Calculated properties

When a 2D sheet of TiCrCl6 is calculated with GGA-PBE, the magnetic moment per atom is 0.5 Bohr magnetons per atom. When MnS [P63/mmc] is calculated with LDA, the magnetic moment per atom is 0.0 Bohr magnetons per atom. We ran GGA-PBEsol on monoclinic NiVSbO6 [Cc, No. 9] (lattice fixed to that of NiVBiO6) and found that its magnetic moment per atom is 0.2 Bohr magnetons per atom. When CrMn2Sn [Fm-3m] is calculated with GGA-PBE (remark: doubtful), the magnetic moment per atom is 0.0 Bohr magnetons per atom. We ran WC on α-Fe2O3 [R-3c] and found that its magnetic moment per atom is 0.0 Bohr magnetons per atom. Measurements on it find a saturation moment per atom of 0.002 μB (α (hematite), in a saturating field, along perpendicular to [111], weak ferromagnetic moment of canted antiferromagnet). When ErGa2 [P6/mmm] (-1% biaxial strain in the (10-10) plane) is calculated with SCAN, the magnetic moment per atom is 1.0 Bohr magnetons per atom. When L10 FePt (under an applied pressure of 5 GPa) is calculated with LDA, the magnetic moment per atom is 1.6 Bohr magnetons per atom. Experimentally, FePt (P4/mmm) at ambient pressure has a net moment of 1.7 μB/atom. When orthorhombic LiFePO4 [Pnma, No. 62] ((100)-plane biaxial strain: +1.6%) is calculated with GGA-PBE (remark: not the ground state), the magnetic moment per atom is 0.6 Bohr magnetons per atom. When unstrained LiFePO4 (orthorhombic olivine, Pnma) is measured, the saturation moment per atom is 0.6286 μB (single crystal, in a saturating field, 5 K, pulsed-field magnetization). When bcc Fe [Im-3m, No. 229] (+2.25% uniaxial deformation along [110], cell otherwise fixed) is calculated with GGA-PBEsol, the magnetic moment per atom is 2.2 Bohr magnetons per atom. Experiment gives unstrained Fe (Im-3m) a saturation moment per atom of 2.22 μB (ground state). We ran GGA-PBEsol on CoNi [P4/mmm] (-0.75% biaxial strain in the (001) plane) and found that its magnetic moment per atom is 1.1 Bohr magnetons per atom. Measurements on unstrained CoNi (alloy, Fm-3m) find a saturation moment per atom of 1.235 μB (magnetic induction). We ran GGA-PBE on cubic MnAl [Pm-3m, No. 221] (lattice fixed to that of MnFe) and found that its magnetic moment per atom is 0.9 Bohr magnetons per atom. When L10 NiPd ([100], [001] shear strain component = +3.6%) is calculated with GGA-PBEsol, the magnetic moment per atom is 0.5 Bohr magnetons per atom. When orthorhombic RuTiO4 [Cmmm, No. 65] is calculated with LDA, the magnetic moment per atom is 0.1 Bohr magnetons per atom. When Fe3B [Cmcm] is calculated with GGA-PBEsol, the magnetic moment per atom is 1.3 Bohr magnetons per atom. We ran optB86b-vdW on cubic perovskite LaCrO3 (remark: not the ground state) and found that its magnetic moment per atom is 0.6 Bohr magnetons per atom. We ran GGA-PBE on FeRhNi2 [Pmm2] and found that its magnetic moment per atom is 1.2 Bohr magnetons per atom. We ran GGA-PBE on RuCo5 [Amm2] (+3% biaxial strain in the (100) plane, other dimensions held) and found that its magnetic moment per atom is 1.2 Bohr magnetons per atom. When cubic Sr4V6O13 [I-43m, No. 217] is calculated with PBE+U, the magnetic moment per atom is 0.5 Bohr magnetons per atom. When cubic CoTi [Pm-3m, No. 221] (lattice fixed to that of CoGa) is calculated with LDA, the magnetic moment per atom is 0.0 Bohr magnetons per atom. When a 2D sheet of CuCl2 (uniaxially strained in-plane by -1.5%, normal to a shortest lattice vector) is calculated with GGA-PBE (remark: doubtful), the magnetic moment per atom is 0.0 Bohr magnetons per atom. When rhombohedral Cr2FeCoO6 [R3, No. 146] is calculated with PBE0, the magnetic moment per atom is 1.1 Bohr magnetons per atom. We ran revTPSS on hexagonal CoCu [P6_3/mmc, No. 194] (under biaxial strain of +1.5% in the (0001) plane, other dimensions fixed) and found that its magnetic moment per atom is 0.8 Bohr magnetons per atom. We ran GGA-PBE on orthorhombic IrCo3 [Cmc2_1, No. 36] ((001)-plane biaxial strain: +0.8%) and found that its magnetic moment per atom is 1.3 Bohr magnetons per atom. When CrMnO4 [Cmmm] (at 15 GPa) is calculated with revPBE, the magnetic moment per atom is 0.2 Bohr magnetons per atom. Experimentally, Mn0.5Cr0.5O2 (alloy, orthorhombically distorted rutile, CaCl2 type, Pnnm) at ambient pressure has a saturation moment per atom of 0.107 μB. We ran GGA-PBE on monoclinic CdCu4O5 [Cm, No. 8] and found that its magnetic moment per atom is 0.0 Bohr magnetons per atom. We ran GGA-PBE on orthorhombic PdNi2Sn2 [Pmma, No. 51] and found that its magnetic moment per atom is 0.0 Bohr magnetons per atom. When orthorhombic MnPd2Bi [Pmma, No. 51] is calculated with GGA-PBE, the magnetic moment per atom is 0.0 Bohr magnetons per atom. When FeNiSSe [Pmm2] (+1% biaxial strain in the (001) plane) is calculated with rev-vdW-DF2, the magnetic moment per atom is 0.0 Bohr magnetons per atom. We ran GGA-PBEsol on SrMnSbF [P4/nmm] (+3% uniaxial strain along [001], other dimensions held) and found that its magnetic moment per atom is 0.0 Bohr magnetons per atom. When TaMoIrCo5 [Amm2] (+3% biaxial strain in the (001) plane) is calculated with GGA-PBE, the magnetic moment per atom is 0.3 Bohr magnetons per atom. We ran PBEsol+U on a 2D sheet of MnFeBr4 and found that its magnetic moment per atom is 1.5 Bohr magnetons per atom. When PtReSe4 [P3m1] (at 4.5 GPa) is calculated with LDA, the magnetic moment per atom is 0.1 Bohr magnetons per atom.